Within DFT-r2SCAN, TiMn₆Ge₆ [#35] is found to have a calculated band gap of 0.00 eV.
Within DFT-r2SCAN, CaGeSi [#156] is found to have a total magnetic moment per atom of 0.00 μB/atom.
Ag₂Ba₉As₂S₇ [#160] was studied in DFT-PBE, where its E_form equals -1.73 eV per atom.
L12 TiZn₃ [#221] (non-spin-polarized) was studied in DFT-r2SCAN, where its E_form equals -0.22 eV per atom.
lithium metaborate [#4] was studied in r²SCAN+rVV10, where its total magnetic moment per atom equals 0.00 μB/atom.
Within AFQMC on cohesion (with the RPA's size correction), BeBCN₃ [#11] is found to have a cohesive energy from auxiliary-field quantum Monte Carlo of 6.12 eV per atom and a fraction of the cohesive energy due to electron correlation of 32 %.
Within DFT-r2SCAN, RbMnBr3 [P63/mmc] is found to have a total magnetic moment per atom of 0.00 μB/atom.
Within r²SCAN+rVV10, PbMnO3 [P2/c] (remark: the magnetic order is undecided) is found to have a total magnetic moment per atom of 0.59 μB/atom.
Within DFT-r2SCAN, ordered Na₀.₄Li₀.₆N₃ [#2] is found to have a volume of 12.0 Å3/atom.
potassium lutetium tetrafluoride [#31] was studied in DFT-r2SCAN, where its calculated band gap equals 7.51 eV.
Within r²SCAN+rVV10, Ca₄Sb₃ [#220] is found to have a calculated band gap of 0.00 eV.
Within r²SCAN+U, Y₃Fe₂Al₃O₁₂ [#230] is found to have an E_form of -3.23 eV per atom.
FeB-type zirconium monosilicide was studied in DFT-r2SCAN, where its total magnetic moment per atom equals 0.00 μB/atom.
BaPtH₆ [#148] was studied in r²SCAN+rVV10, where its E_form equals -0.47 eV per atom.
Within DFT-r2SCAN, Al₂IrO₆ [#162] is found to have an E_form of -2.08 eV per atom.
lithium tetrafluoroaurate [#84] was studied in DFT-r2SCAN, where its optical dielectric constant calculated with r2SCAN equals 2.31.
Zr₃NiO [#63] was studied in DFT-r2SCAN, where its crystal density equals 7.21 g/cm^3, its formation energy ΔEcp relative to the most competing phases equals -25 meV per atom, its cohesive energy Ec equals 6.31 eV per atom and its DOS at EF equals 0.63 per eV per atom.
Within r²SCAN+rVV10, Rb3Pt2Sc3S10 [Cm] is found to have a total magnetic moment per atom of 0.00 μB/atom.
Within HSE06+D3, lithium yttrium iodide [#12] is found to have a calculated band gap of 3.82 eV.
sodium chromium disulfide [#227] was studied in r²SCAN+rVV10, where its crystal density equals 3.33 g/cm^3, its formation energy ΔEcp relative to the most competing phases equals 29 meV per atom and its cohesive energy Ec equals 4.01 eV per atom. In experiments on NaCrS2 (caswellsilverite, R-3m), the density is 3.3 g/cm³ (calculated from cell, X-ray).
Within DFT-PBE, Eu(OH)2 [Pnma] is found to have a largest atomic magnetic moment of 6.66 μB, a net magnetization of 1.36 T, a Fermi-level spin polarization magnitude of 92 % and a ferromagnetic stabilization energy relative to the lowest competing magnetic order of 3 meV per magnetic atom.
Within DFT-r2SCAN, ThOs2O6 [P21/m] is found to have an E_form of -1.98 eV per atom.
AgCoF6 [P-1] was studied in r²SCAN+rVV10, where its volume equals 12.5 Å3/atom.
Within r²SCAN+U (U by linear response), FeGe2S5 [C2221] (element: Fe) is found to have a r2SCAN+U band gap (own U, no V) of 2.90 eV.
Cu₄NiTiSe₄ [#5] was studied in r²SCAN+rVV10, where its K0 equals 81 GPa.
lithium carbonate [#5] was studied in DFT-HSE06, where its calculated direct band gap equals 7.55 eV. Experiment gives Li2CO3 (C2/c) an optical gap of 7.5 eV (roughly, between 7.1 and 7.6 eV by the onset's assumed shape, at 295 K, by reflection electron energy loss spectroscopy).
Within DFT-r2SCAN, CsNbTe₃ [#20] is found to have a calculated band gap of 0.00 eV.
Within DFT-r2SCAN, TlSe-type KInS₂ is found to have a crystal density of 3.53 g/cm^3, a formation energy ΔEcp relative to the most competing phases of 25 meV per atom and a cohesive energy Ec of 3.43 eV per atom.
Within r²SCAN+rVV10, Ca2BeWN4 [I-4] is found to have an E_form of -1.13 eV per atom.
Within r²SCAN with spin-orbit coupling, Tl₃TaTe₄ [#217] is found to have a valley splitting at the valence band maximum (r2SCAN) of 0.000 meV.
Within DFT (LDA), dihafnium sulfide [#194] (compare: mixture) is found to have a LDA equilibrium volume of 18.39 Å3/atom and a LDA formation energy of -1.142 eV per atom.
Pt₃Te₄ [#164] was studied in r²SCAN+rVV10, where its volume equals 24.7 Å3/atom. In experiments on Pt3Te4 (R-3m), the volume is 23.21 Å³/atom (diffraction).